Crystal & Space group & Case & Functional & Remark & Calculated band gap E$_g$ [eV] & lab value \\
\hline
Mg$_5$Ag & R32, rhombohedral & - & HSE06 & - & 0.00 & - \\
SrAs$_2$O$_6$ & P-31m, trigonal & - & LDA & - & 3.24 & - \\
AgPtAs & F-43m & - & HSE06 & - & 0.00 & - \\
MgCd$_2$Sn & P4/mmm, tetragonal & - & rev-vdW-DF2 & - & 0.00 & - \\
W2TaMo3 & P4mm & on the lattice of Ti2TaMo3 & HSEsol & - & 0.00 & - \\
In$_2$TiF$_6$ & C2/m, monoclinic & - & r2SCAN & doubtful: it relaxed to a cell whose proportions differ from the given one's by over 8% & 1.67 & - \\
AlInO2 & I4mm & +1% uniaxial strain along [110] & HSE06 & - & 3.32 & - \\
ordered Cd$_{0.8}$Zn$_{0.2}$Te & Imm2, orthorhombic & - & r2SCAN & - & 1.22 & Cd0.8Zn0.2Te (alloy, F-43m): band gap 1.57 eV (300 K, optical transmission cut-on) \\
B2 AlRu & Pm-3m & - & HSE12s & - & 0.00 & band gap 0 eV (metallic, no gap) \\
InB$_3$P$_2$As$_2$ & Cm, monoclinic & - & HSE06 & doubtful & 0.79 & - \\
silver bismuth tungstate & P-1, triclinic & - & r2SCAN & - & 1.85 & - \\
BaMg$_2$O$_3$ & Immm, orthorhombic & - & HSE06 & - & 4.73 & - \\